compound  symmetry  case  method  remark  result  expt.
MgLi₃  Fm-3m  -  MACE-MPA-0 (machine-learned potential)  without LO-TO splitting  top optical phonon 333 cm⁻¹  -
AlGaO₃  Cm  (010) in-plane biaxial strain of -3%, no out-of-plane cell relaxation  DFT-LDA  doubtful  hole mass (harmonic mean over directions) 3.528 m_e  -
Bi2Sb2Se3Te3  R3m  -3% biaxial strain in the (0001) plane, other dimensions held  PBE+D4  -  energy relative to the unstrained cell 19.92 meV/atom; mean in-plane stress, positive in tension -3.806 GPa  -
AlIn₃Sc₂N₆  Amm2  -  PET-MAD-S 1.6 (machine-learned potential)  -  volume 11.5 Å³ per atom  -
C3Si  P-4m2  +2% biaxial strain in the (001) plane  GFN1-xTB (tight binding)  -  energy relative to the unstrained cell 10.57 meV/atom; mean in-plane stress, positive in tension 10.02 GPa  -
Bi₂Te₂Se  -  sheet, biaxial strain ε_∥ = +3%  HSE06@PBE  -  calculated smallest direct gap 1.667 eV  -
GeSi₂  P3m1  -2% uniaxial deformation along [0001]  r2SCANh  -  calculated band gap 1.01 eV  -
ordered Zr₀.₅Ti₀.₅S₂  P-3m1  (0001) biaxial strain, ε = +1%  PBE+D3(BJ)  doubtful: the gap is so narrow that the bands may be crossed or inverted  calculated smallest direct gap 0.237 eV  -
Ti2CO2  I-4m2  at 4 GPa  MACE-MPA-0 (machine-learned potential)  doubtful: it relaxed to a cell whose proportions differ from the given one's by over 8%; without LO-TO splitting  top optical phonon 602 cm⁻¹  -
Sn₂Cu₅Ag  Pmm2  (001) biaxial strain, ε = +0.8%  PET-OMAD-S (machine-learned potential)  -  energy relative to the unstrained cell 0.698 meV/atom; mean in-plane stress, positive in tension 0.930 GPa  -
TaNbMo2Al12  Pmmm  -3% biaxial strain in the (001) plane  DFT (PBEsol)  -  density of states within about 0.4 eV of the Fermi level 0.415 states/eV per atom; energy relative to the unstrained cell 30.72 meV/atom; mean in-plane stress, positive in tension -11.31 GPa  -
ordered In₀.₅Ga₀.₅AlO₃  R3  -  DFT (PBEsol)  -  energy of formation -2.44 eV per atom  -
hexagonal ZnSe  -  -  DFT (PBE)  -  volume 23.6 Å³ per atom  volume 22.39 Å³/atom (diffraction)
AlSc₂N₃  C2/m  -  DFT-LDA  -  calculated smallest direct gap 0.793 eV  -
AuK₂PCl₆  Fm-3m  -  DFT (PBE)  -  density of states within about 0.2 eV of the Fermi level 0.064 states/eV per atom  -
θ-Al₂O₃  -  -  DFT (PBE)  -  mean distance from the Al site to its first shell of neighbours 1.880 Å  -
ordered PtS₁.₄Se₀.₆  P3m1  P3m1 ordering, 30% unlike pairs  DFT (PBE)  doubtful: it includes the strain energy of another functional's geometry  energy of formation -0.35 eV per atom  -
Al₂InSb₃  I-4m2  -  GW (G0W0 from PBEsol)  -  calculated smallest direct gap 1.443 eV  -
Ga₂TlP₃  I-4m2  -  PET-OMat-S (machine-learned potential)  -  elastic constant C44 47.94 GPa; Poisson's ratio (Hill average) 0.256; longitudinal speed of sound in a polycrystal 4.587 km/s; transverse speed of sound in a polycrystal 2.626 km/s; elastic Debye temperature 304.7 K  -
Pd₃PtSiGe₃  Pm  lattice fixed to that of PtNi₃SiGe₃  r2SCAN meta-GGA  -  density of states within about 0.2 eV of the Fermi level 0.207 states/eV per atom  -
trigonal Te  P3₁21  -0.75% uniaxial deformation along [11-20]  DFT-LDA  -  energy relative to the unstrained cell 0.194 meV/atom; uniaxial stress, positive in tension -0.269 GPa  -
WMoP3Bi  Cm  -  WC  doubtful: it includes the strain energy of another functional's geometry  energy of formation -0.17 eV per atom  -
GeSe  -  sheet  HSEsol  -  calculated smallest direct gap 1.224 eV  -
PdSe  P6₃/mmc  -  LAK  -  volume 19.7 Å³ per atom  PdSe (P42/mbc): volume 19.50 Å³/atom (153 K, diffraction)
MnNaH₃  Pm-3m  (111) in-plane biaxial strain of +1.5%, no out-of-plane cell relaxation  MS2  not the ground state; doubtful: it includes the strain energy of another functional's geometry  energy relative to the unstrained cell -0.905 meV/atom  -
NiIrGeSi  Pmn2₁  lattice fixed to that of IrPtGeSi  DFT-LDA  -  density of states within about 0.2 eV of the Fermi level 0.231 states/eV per atom  -
BiSbSeTe₂  Cm  (001) biaxial strain, ε = +1%  PET-MAD-S 1.6+D3(BJ) (machine-learned potential)  -  volume 32.2 Å³ per atom  -
TaPtSi2  P4/mmm  -  DFT (PBE)  -  energy of formation -0.40 eV per atom  -
Zr₂HfO₆  Immm  under 2.5 GPa  DFT-LDA  -  volume 10.4 Å³ per atom  -
RuWGeSi₃  P4mm  -  DFT (PBEsol)  -  density 8.993 g/cm³; mean distance to the nearest neighbour 2.519 Å; lattice constant a 3.240 Å; lattice constant c 7.773 Å; mean distance from the Ru site to its 10 nearest neighbours 2.591 Å  -
GeV₂O₄  I2₁2₁2₁  -  r2SCAN meta-GGA  -  net moment 0.00 μB per atom  -
CdI2-type HfS₂  -  (0001) in-plane biaxial strain of +2%, no out-of-plane cell relaxation  DFT-LDA  -  energy relative to the unstrained cell 8.292 meV/atom; mean in-plane stress, positive in tension 3.335 GPa  -